Calculated properties

| Crystal | Symmetry | Functional | Result | observed |
|---|---|---|---|---|
| orthorhombic Mo2CoNi2Si4 | No. 44 | r2SCAN meta-GGA | density 6.406 g/cm3; mean NN distance 2.319 angstrom; unit cell dimension a 3.662 angstrom; lattice parameter b 5.583 angstrom; unit cell dimension c 12.19 angstrom; average distance d_avg from Mo to the 9 nearest atoms 2.583 angstrom | - |
| θ-Al2O3 | - | r2SCAN meta-GGA | density 3.621 g/cm3; mean NN distance 1.785 angstrom; unit cell dimension a 11.80 angstrom; lattice parameter b 2.909 angstrom; unit cell dimension c 5.619 angstrom; β (conventional cell) 104.1 deg | density 3.56 g/cm³ (θ, monoclinic), a = 11.86, c = 5.63 Å (powder, X-ray diffraction, on the paper's own axes) |
| tetragonal Ti3Pd4Sb4 | No. 121 | HSE06 hybrid DFT | density 7.662 g/cm3; mean NN distance 2.615 angstrom; unit cell dimension a 6.148 angstrom; unit cell dimension c 12.11 angstrom; average distance d_avg from Ti to the 4 nearest atoms 2.610 angstrom | - |
| orthorhombic Hf4Ir4Co2Ni2AlGa3 | No. 42 | DFT (PBEsol) | density 13.92 g/cm3; mean NN distance 2.649 angstrom; unit cell dimension a 8.706 angstrom; lattice parameter b 8.707 angstrom; unit cell dimension c 12.30 angstrom; average distance d_avg from Al to the 8 nearest atoms 2.639 angstrom | - |
| Sr2Pt8Sb5P7 | P1 | r2SCAN meta-GGA | density 9.553 g/cm3; mean NN distance 2.459 angstrom; unit cell dimension a 6.057 angstrom; lattice parameter b 6.070 angstrom; unit cell dimension c 12.13 angstrom; average distance d_avg from Sb to the 4 nearest atoms 2.592 angstrom | - |
| Mg3ZnHgSTe4 | Cm | DFT (PBEsol) | density 4.826 g/cm3; mean NN distance 2.642 angstrom; unit cell dimension a 36.15 angstrom; lattice parameter b 4.405 angstrom; unit cell dimension c 7.636 angstrom; β (conventional cell) 93.95 deg | - |
| monoclinic Cs4TeSe5 | No. 8 | r2SCAN meta-GGA | density 4.393 g/cm3; mean NN distance 2.937 angstrom; unit cell dimension a 11.67 angstrom; lattice parameter b 8.117 angstrom; unit cell dimension c 8.414 angstrom; β (conventional cell) 90.66 deg | - |
| hexagonal Sr2Zn2HgAl | No. 187 | r2SCAN meta-GGA | density 5.569 g/cm3; mean NN distance 2.928 angstrom; unit cell dimension a 4.645 angstrom; unit cell dimension c 8.513 angstrom; average distance d_avg from Zn to the 3 nearest atoms 2.682 angstrom; average distance d_avg from Hg to the 3 nearest atoms 2.682 angstrom | - |
| orthorhombic Zn5IrPd10 | No. 71 | r2SCAN meta-GGA | density 11.37 g/cm3; mean NN distance 2.642 angstrom; unit cell dimension a 7.122 angstrom; lattice parameter b 8.051 angstrom; unit cell dimension c 8.067 angstrom; average distance d_avg from Ir to the 12 nearest atoms 2.746 angstrom | - |
| Pt3Ti2NiAl9 | R3 | r2SCAN meta-GGA | density 6.608 g/cm3; mean NN distance 2.532 angstrom; unit cell dimension a 7.403 angstrom; unit cell dimension c 15.61 angstrom; average distance d_avg from Ni to the 11 nearest atoms 2.670 angstrom; average distance d_avg from Ti to the 11 nearest atoms 2.738 angstrom | - |
| Nb4BC | Fdd2 | r2SCAN meta-GGA | density 7.558 g/cm3; mean NN distance 2.184 angstrom; unit cell dimension a 10.01 angstrom; lattice parameter b 11.05 angstrom; unit cell dimension c 6.268 angstrom; average distance d_avg from C to the 6 nearest atoms 2.203 angstrom | - |
| orthorhombic Ca4TeSF4 | No. 65 | r2SCAN meta-GGA | density 3.616 g/cm3; mean NN distance 2.509 angstrom; unit cell dimension a 5.429 angstrom; lattice parameter b 12.32 angstrom; unit cell dimension c 5.436 angstrom; average distance d_avg from Te to the 20 nearest atoms 3.517 angstrom | - |